When intermetallic Ag12In3Bi (#229) (-3.6% strain along [001], no Poisson relaxation) is calculated with BLYP (remark: doubtful: the k-mesh, or the interpolation on it, may be too coarse), the density of electronic states g(E) within roughly 0.4 eV on either side of the Fermi level is 0.297 states/eV per atom.

We ran HSE on Hg3Zn3S2Se4 (Cm) and found that its volume is 25 Å^3/atom.

When Mg2Hg2Se3S (#6) is calculated with Hartree-Fock, the strong optical absorption onset E_onset at 10 μm⁻¹ is 7.811 eV, the reflectance at 589 nm is 9.182 %, the index of refraction n for 589 nm light is 1.869, the absorption index k at 589 nm is 0.000, the index of refraction n for 193 nm light is 2.126 and the absorption index k at 193 nm is 0.000.

We ran RPA@r2SCAN on the titanium nickel boride TiNi2B4 (#71) (remark: doubtful: it includes the strain energy of another functional's geometry) and found that its enthalpy of formation is -0.5 eV/atom.

We ran SevenNet-0 (machine-learned potential) on the titanium cobalt nickel silicide Ti3Co2NiSi3 (#8) and found that its Hill-averaged shear modulus G_H is 37.64 GPa, its aggregate Young's modulus Y (VRH) is 104.7 GPa, its Hill-averaged Poisson ratio is 0.391, its longitudinal sound speed in the polycrystalline material is 6.415 km/s, its aggregate shear-wave velocity V_S is 2.717 km/s and its Θ_D (elastic) is 373.9 K.

When GaAlB2P4 (#156) is calculated with TASK, the conduction-band effective mass is 0.38 mₑ.

When the copper lead sulfide Cu2PbS3 (#9) is calculated with PET-OMAD-S (machine-learned potential) (remark: without LO-TO splitting), the ω_max(Γ) is 304 cm⁻¹.

When NaYCl2Br2 (#160) is calculated with HSE06@PBE, the computed minimum direct band gap is 5.259 eV.

When Ti5Mo3C2N2 (C2) is calculated with N12, the density of electronic states g(E) within roughly 0.4 eV on either side of the Fermi level is 0.664 states/eV per atom.

We ran GGA-PBEsol on TaNbN2 (P-3m1) (-0.75% biaxial strain in the (11-20) plane) and found that its density of electronic states g(E) within roughly 0.2 eV on either side of the Fermi level is 0.277 states/eV per atom, its average v_F is 4.425 10⁵ m/s, its strain energy per atom is 2.535 meV per atom and its mean in-plane stress (negative in compression) is -4.842 GPa.

We ran r²SCAN on the yttrium gallium aluminum nitride Y2GaAlN4 (#12) (uniaxially strained by -0.5% along [010]) (remark: doubtful) and found that its conduction-band effective mass is 0.38 mₑ.

We ran GGA-PBEsol on MgO (magnesium monoxide) and found that its Hill-averaged Poisson ratio is 0.186, its longitudinal sound speed in the polycrystalline material is 9.536 km/s, its aggregate shear-wave velocity V_S is 5.921 km/s and its Θ_D (elastic) is 922.2 K. In the lab, it shows a Poisson's ratio of 0.182 (periclase, 298 K, isotropic average from single crystal, ultrasonic interferometry), a longitudinal speed of sound of 9.68 km/s (periclase), a transverse speed of sound of 6.046 km/s (rock salt, 298 K, Hill average from single-crystal constants, ultrasonic pulse) and a Debye temperature of 946 K (limit as T approaches 0 K).

We ran GGA-PBEsol on intermetallic V2FePt5 (#115) (remark: doubtful) and found that its density ρ is 16.81 g cm⁻³, its mean nearest-neighbour (NN) spacing is 2.676 angstrom, its unit-cell parameter a is 3.806 angstrom, its c-axis lattice parameter is 7.729 angstrom and its mean radius of the first coordination shell around the platinum site is 2.786 angstrom.

We ran HSE on intermetallic Au7Cu (#69) and found that its volume is 17 Å^3/atom.

When intermetallic AgCu3Zn4 (#123) (uniaxially strained by -1.5% along [001]) is calculated with r2SCAN+D3(BJ), the volume is 13 Å^3/atom.

When the strontium bismuth niobium oxide Sr2BiNbO6 (#12) is calculated with DFT-LDA (remark: doubtful: it includes the strain energy of another functional's geometry), the enthalpy of formation is -3.0 eV/atom.

When intermetallic Ta7Mo (#123) (-1% biaxial strain parallel to (001)) is calculated with SevenNet-0 (machine-learned potential), the volume is 18 Å^3/atom.

We ran PET-OMat-S (machine-learned potential) on the chromium hafnium tantalum carbide Cr3Hf2Ta3C8 (#10) and found that its lowest ω_opt(Γ) (< 0 if imaginary) is -91.91 cm⁻¹.

When the magnesium mercury zinc selenide MgHg2Zn2Se5 (#160) (lattice parameters set to CdHg2Zn2Se5 values) is calculated with rev-vdW-DF2, the computed band-gap energy is 0.0 eV.

We ran LAK on Rb2Cd2AsBi (P4mm) and found that its computed band-gap energy is 0.2 eV.

When Pb5Bi2OSe (#123) is calculated with DFT-LDA, the density of electronic states g(E) within roughly 0.2 eV on either side of the Fermi level is 0.238 states/eV per atom.

We ran vdW-DF-cx on the cesium rubidium copper antimonide CsRb4CuSb2 (#166) (under +0.75% shear between [0001] and [1-100]) and found that its strain energy per atom is 0.009 meV per atom and its shear stress τ is 0.010 GPa.

When intermetallic WRh3 (#139) is calculated with r²SCAN, the enthalpy of formation is -0.2 eV/atom.

When intermetallic Mo3Cr2 (#123) is calculated with PET-OMat-S (machine-learned potential), the enthalpy of formation is 0.1 eV/atom.

We ran PET-OMat-S (machine-learned potential) on Te (tellurium) (#221) (under an applied pressure of 1.5 GPa) and found that its volume is 32 Å^3/atom. In the lab, Te (P3121) at ambient pressure shows a volume of 33.99 Å³/atom (diffraction).

When Ge2PbC2 (#12) is calculated with r²SCAN (remark: doubtful: the k-mesh, or the interpolation on it, may be too coarse), the density of electronic states g(E) within roughly 0.2 eV on either side of the Fermi level is 0.301 states/eV per atom.

When SrSn2Te3 (Immm) is calculated with GGA-PBEsol, the enthalpy of formation is -0.7 eV/atom.

When intermetallic CrPdNi2 (#22) is calculated with GGA-PBEsol, the density of electronic states g(E) within roughly 0.4 eV on either side of the Fermi level is 1.165 states/eV per atom and the largest local magnetic moment (spin contribution) is 1.941 μB.

We ran PET-OMat-S (machine-learned potential) on MnRu2Li (R-3m) (at 9 GPa) and found that its volume is 12 Å^3/atom.

We ran WC on intermetallic Ti5Ru6 (#71) and found that its density of electronic states g(E) within roughly 0.4 eV on either side of the Fermi level is 0.716 states/eV per atom.

When Gd2BiO2 (I4/mmm) is calculated with TM, the magnetization M is 2.8 μB per atom.

We ran rVV10 on C3H5N9 (#2) (+1% biaxial strain parallel to (001)) and found that its computed band-gap energy is 3.1 eV.